Computed values

Formula	Symmetry	Case	lab value	Functional	Cell volume per atom [Å3/atom]
CrZr15O6N18	R3	NM calculation	-	r²SCAN	12.9
hafnium titanate (HfTiO4)	P2/c	-	-	r²SCAN	11.1
Ti3W2O12	C2/m	-	-	r2SCAN+U	12.6
Mo3Ni11C2	Cmmm	-	-	r²SCAN	11.1
CuAl21S32	P-4m2	-	-	r2SCAN+rVV10	18.1
Ni12GaTe20Cl3	C2/m	-	-	r2SCAN+rVV10	23.8
CsTbMo2O8	Pccm	-	-	r2SCAN+rVV10	15.8
Ba2Au2Zn	Immm	-	-	r²SCAN	29.8
Fe2Pd5Pt2	C2/m	-	-	r²SCAN	14.6
Be2GeCN4	I-4	-	-	r²SCAN	7.7
ZnPtSe2	P4_2/mmc	-	-	r2SCAN+rVV10	22.0
InGaP2	Pmc2_1	-	-	HSE	22.9
RbMo2O4F5	Imm2	-	-	HSE06+D3	15.4
Cs2K2MgIn2As4	Pbcm	-	-	r2SCAN+rVV10	32.8
LaBi2O4I	P4/mmm	-	volume 19.32 Å³/atom (diffraction)	r2SCAN+rVV10	19.3
ScTiCu2As3	R3m	-	-	r²SCAN	17.2